{"compound": "intermetallic RhPtZnGa", "space_group": "#47", "method": "hybrid DFT (HSE06)", "calculated bandgap [eV]": 0.00}
{"compound": "CuPtCd4", "space_group": "P4/mmm", "method": "hybrid DFT (HSE06)", "remark": "doubtful", "mixing enthalpy with respect to Fm-3m PtCd₂ and Fm-3m CuCd₂ [meV/atom]": 2.614}
{"compound": "Nb₃Ta₃As₃Sb₂P", "space_group": "#5", "method": "DFT (r2SCAN)", "length of lattice vector a [Å]": 4.993, "lattice constant b [Å]": 11.88, "cell length c [Å]": 7.854, "volumetric mass density [g cm⁻³]": 9.905, "average nearest-neighbor distance ⟨dNN⟩ [Å]": 2.612, "β (conventional cell) [deg]": 108.2}
{"compound": "CaTaIr2Al", "space_group": "I-4m2", "system": "on the lattice of CaZrIr2Al", "method": "DFT-PBEsol", "phonon-limited basal-plane resistivity at 300 K [μΩ-cm]": 45.57, "phonon contribution to the c-axis resistivity at 300 K [μΩ-cm]": 39.79, "dimensionless electron–phonon coupling λel-ph": 0.464, "electron mean free path λ (300 K) [nm]": 3.898}
{"compound": "tin titanium selenide SnTi₂Se₆", "space_group": "#148", "method": "rSCAN", "remark": "doubtful: it includes the strain energy of another functional's geometry", "formation energy [eV/atom]": -0.94}
{"compound": "MoPt4", "space_group": "I4/m", "method": "DFT (r2SCAN)", "remark": "without LO-TO splitting", "top zone-centre optical mode [cm^-1]": 171}
{"compound": "Mg₄STe₃", "space_group": "#8", "method": "r2SCAN+SOC", "mean atomic volume [Å³ per atom]": 30.6}
{"compound": "Cu₃PSe₄", "space_group": "#215", "method": "r2SCAN+SOC", "mean atomic volume [Å³ per atom]": 20.5, "experiment": "Cu3PSe4 (Pmn21): volume 20.39 Å³/atom (diffraction)"}